PtMg in P2₁3, #198 by GGA-PBEsol => volume per atom 15.9 Å³/atom
MnSb₂F₁₂, atomically thin sheet, uniaxial ΔL/L0 = -0.75% along the in-plane direction orthogonal to a shortest lattice vector by r²SCAN => IP 8.49 eV
MoNbN₂ in P6̄m2, #187, at p = 10 GPa by MACE-MPA-0 (machine-learned potential) (remark: without LO-TO splitting) => highest-frequency Γ mode without LO–TO splitting 580 1/cm
AlCu₂Co in Immm, #71 by GGA-PBEsol => lattice constant a 2.785 Å, cell parameter along the b axis 3.992 Å, c-axis length 8.298 Å, theoretical density 7.668 g/cm³, average nearest-neighbour interatomic distance 2.434 Å, shortest Cu nearest-neighbour distance 2.434 Å
BaAlSiH in P3m1, +2% biaxial strain in the (10-10) plane by PET-OMAD-S+D3(BJ) (machine-learned potential) => ΔE vs. the undeformed cell 4.692 meV per atom, mean in-plane stress (negative in compression) 1.886 GPa
Ni₂PdCo₂Fe₅ in P4/mmm, #123 by GGA-PBE (remark: doubtful: it includes the strain energy of another functional's geometry) => formation energy from the elements 0.02 eV/atom
AlTlK₂Br₆ in Fm3̄m, #225 by PET-OMat-S (machine-learned potential) => volume per atom 36.6 Å³/atom
GeSi₃ in Pmn2₁, #31, +0.75% (001) biaxial strain by Tersoff (force field) (remark: without LO-TO splitting) => highest-frequency Γ mode without LO–TO splitting 520 1/cm [observed: Si0.75Ge0.25 (diamond-type random alloy, Fd-3m): highest zone-centre phonon 502 cm⁻¹ (film, 300 K, Raman scattering)]
Pb₃Ba in R3̄m, #166, -2.25% (0001) biaxial strain, out-of-plane dimension fixed by PET-OMAD-S (machine-learned potential) => ΔE vs. the undeformed cell 7.450 meV per atom, mean in-plane stress (negative in compression) -1.760 GPa
CdHgH3F in Amm2 by PBE+D3(BJ) => harmonic average of the effective mass of holes over crystal directions 0.482 m_0
InAlN₂ in P3m1, #156 by LDA (remark: doubtful) => average electronic part of the relative permittivity 6.127, directionally averaged long-wavelength refractive index 2.475
TiBaO₃ in Amm2, #38 by WC => volume per atom 12.8 Å³/atom [observed: volume 12.87 Å³/atom (diffraction)]
Co₃RuSi₈ in Cmmm, #65 by PET-OMat-S (machine-learned potential) => K0 167 GPa
InGaAlN3 in Cmc21 by MACE-MPA-0 (machine-learned potential) => formation energy from the elements -0.63 eV/atom
AlGaS₃ in Cm, #8 by MACE-MPA-0 (machine-learned potential) => K0 73 GPa
PbSnSSe in Pmm2 by GGA-PBE => formation energy from the elements -0.48 eV/atom
MnO in R3̄m, #166, [112̄0] axis strained uniaxially by -2% by rigid-ion Morse (force field) (remark: doubtful) => ΔE vs. the undeformed cell 2.720 meV per atom, uniaxial stress (tension positive) -4.021 GPa
AlBiS₃ in R3c, #161 by GGA-PBEsol => low-frequency dielectric constant 30.6
HfO2 in P42/nmc by revPBE => calculated band gap 4.72 eV [observed: HfO2 (monoclinic, P21/c): band gap 5.7 eV]
Ni₄ZrAs₂ in P4₂/mnm, #136 by GGA-PBE => net magnetization 0.00 Bohr magnetons per atom
brucite-type H₂CdO₂, -2.4% (0001) biaxial strain by LDA => volume per atom 8.7 Å³/atom [observed: unstrained H2CdO2 (Cm): volume 9.85 Å³/atom (diffraction)]
SnCs₂GeBr₃Cl₃ in Pmmm, #47, -1.5% (001) biaxial strain by GGA-PBEsol => distance from Cl to its farthest first-shell neighbor 2.773 Å, lattice strain perpendicular to the (001) planes 0.541 %
Ga₃Sc₂YN₆ in C2, #5, +1.5% (010) biaxial strain by GGA-PBEsol => volume per atom 11.2 Å³/atom
ZrHfO₄ in P2₁/m, #11, -1.5% (010) biaxial strain, out-of-plane dimension fixed by GGA-PBE => average nearest-neighbour interatomic distance 2.065 Å, shortest Hf nearest-neighbour distance 2.055 Å, distance from Hf to its farthest first-shell neighbor 2.070 Å
Ti₃WSi₄ in Pm, #6 by r²SCAN (remark: doubtful: it includes the strain energy of another functional's geometry) => formation energy from the elements -0.58 eV/atom
TiPbI₆ in R3, #146 by PBE0 => calculated direct band gap 2.349 eV
Ti₃ZrO₈ in C222, #21, +3% [001] uniaxial strain, lateral dimensions fixed by GGA-PBEsol => electron effective mass m* 0.65 m_0
TaWS₄ in P3̄m1, #164 by PBE+D3(BJ) => volume per atom 18.1 Å³/atom
NbLiO₂ in P3̄m1, #164 by GGA-PBE => calculated band gap 0.00 eV
Mo₃NbTi₂ in Cmmm, #65 by r²SCAN => electronic density of states near the Fermi level (within about 0.2 eV) 1.001 states/eV per atom
Pt₃Co₂Si₁₀ in I4/mmm, #139 by revTPSS => electronic density of states near the Fermi level (within about 0.4 eV) 0.187 states/eV per atom
Cd₂Hg₂SeSTe₂ in Pmm2, #25 by LDA => formation energy from the elements -0.30 eV/atom